Computed values

Crystal & Symmetry & System & Method & Remark & Result & expt. \\
\hline
o-HfO₂ & Pca2₁ & - & TPSS & - & computed direct band gap 4.853 eV & HfO2 (phase not stated): smallest direct gap = 5.9 eV \\
ScTe & P6₃/mmc & +3% [11-20] uniaxial strain & PET-OMAD-S (machine-learned potential) & - & cell volume per atom 25 Å³/atom & unstrained ScTe (P63/mmc): volume = 24.71 Å³/atom (293 K, diffraction) \\
BaO & P4/nmm & - & HSE06 hybrid DFT & - & computed direct band gap 4.992 eV & BaO (NaCl type, Fm-3m): smallest direct gap = 3.98 eV (single crystal, 2 K, direct gap at X point) \\
AlB₂P₃ & Fmm2 & - & rev-vdW-DF2 & - & ΔHf 0.1 eV per atom & - \\
LiGaCl₄ & C2/m & -1.5% [010] uniaxial strain & HSE06@PBE & - & computed direct band gap 4.565 eV & - \\
GeBi₂Sb₂Te₇ & P-3m1 & -1.2% isotropic strain within the (0001) plane & DFT-LDA & doubtful: the gap is so narrow that the bands may be crossed or inverted & computed direct band gap 0.145 eV & - \\
InGa₂Al₂P₅ & R3m & - & PET-OMat-S (machine-learned potential) & - & ΔHf -0.4 eV per atom & - \\
ordered Ge₀.₂₅Si₀.₇₅ & P-4m2 & - & GFN1-xTB (tight binding) & - & single-crystal elastic constant C44 51.82 GPa & - \\
rock-salt TiN & Fm-3m & +2% biaxial strain in the (001) plane & GGA-PBE & without LO-TO splitting & top zone-centre optical mode 522 1/cm & - \\
HgZn3Te4 & P3m1 & -1.5% biaxial strain in the (11-20) plane & r2SCAN meta-GGA & - & out-of-plane strain normal to (11-20) 1.337 % & - \\
cubic perovskite PbHfO₃ & - & - & GGA-PBEsol & - & cell volume per atom 14 Å³/atom & PbHfO3 (Pbam): volume = 14.12 Å³/atom (diffraction) \\
Ta₂CN & P3m1 & - & rev-vdW-DF2 & - & DOS near EF (about ±0.2 eV) 0.571 states/eV per atom; average Fermi velocity 3.499 10⁵ m/s & - \\
TlNiZrF7 & Cmcm & - & PBE+U & - & highest spin moment of any atom 1.860 μ_B & - \\
Ce₂HfO₆ & Immm & +1% [100] uniaxial strain & PET-OMat-S (machine-learned potential) & - & cell volume per atom 13 Å³/atom & - \\
EuReBC & Pmmn & - & PBE+U & - & highest spin moment of any atom 6.680 μ_B & - \\
Ge₅C & P3m1 & - & r2SCAN meta-GGA & - & DOS near EF (about ±0.2 eV) 0.072 states/eV per atom & - \\
Zr3Sn3N8 & R3 & - & r2SCAN meta-GGA & doubtful & hole effective mass (harmonic mean over directions) 3.051 m_0 & - \\
ordered W₀.₇₅Mo₀.₂₅O₃ & P4 & - & PET-MAD-S 1.6 (machine-learned potential) & - & lowest zone-centre optic mode frequency (negative when imaginary) -155.8 1/cm & - \\
Ga₄PAsSb₂ & P1 & P1 ordered phase, 58% dissimilar pairs & SevenNet-l3i5 (machine-learned potential) & - & K0 52 GPa & - \\
AgAlSSe & R3m & -3% isotropic strain within the (0001) plane & GGA-PBE & - & out-of-plane strain normal to (0001) 2.898 % & - \\
NaLaHf2O6 & P4/mmm & at 12 GPa & PBE0 & - & computed energy band gap 6.0 eV & - \\
AlB₅N₆ & Cm & at 16 GPa & HSE06@PBE & - & computed energy band gap 6.0 eV & - \\
BiSb₅Te₉ & - & isolated sheet, uniaxial strain of +2% in the sheet plane, transverse to the shortest primitive vector & HSE06@PBE & - & electron affinity (EA) 4.4 eV & - \\
SiP₂O₇ & P2₁/c & - & SCAN & doubtful: it includes the strain energy of another functional's geometry & relative energy E_rel (reference: P63/m structure) 54.28 meV per atom & - \\
SrTi₂SnS₆ & P4/mmm & - & r2SCAN meta-GGA & doubtful: it includes the strain energy of another functional's geometry & ΔHf -1.3 eV per atom & - \\
K2Sb2Co2O7 & C2/m & - & PBE+U & - & a-axis length 10.05 Å; unit-cell edge length b 5.934 Å; cell parameter along the c axis 8.338 Å; ∠(a, c) of the conventional cell 93.70 ° & - \\
Cd₂Zn₂S₃Se & Pm & - & Stillinger-Weber (force field) & - & cell volume per atom 23 Å³/atom & - \\
AgSb3 & Pm-3m & - & GGA-PBE & - & cell volume per atom 26 Å³/atom & - \\
Sr₂ScS₃F & I4mm & at 4.5 GPa & GGA-PBE & - & cell volume per atom 23 Å³/atom & - \\
Ca₂TiSnO₆ & Amm2 & - & rigid-ion Morse (force field) & doubtful & K0 167 GPa & - \\
PAsO₄ & Pnma & -1.6% isotropic strain within the (001) plane & PBE+D3(BJ) & - & cell volume per atom 13 Å³/atom & unstrained PAsO4 (Pnma): volume = 12.71 Å³/atom (diffraction) \\
MAX-phase V₂CGe & - & - & r2SCAN meta-GGA & - & cell volume per atom 12 Å³/atom & - \\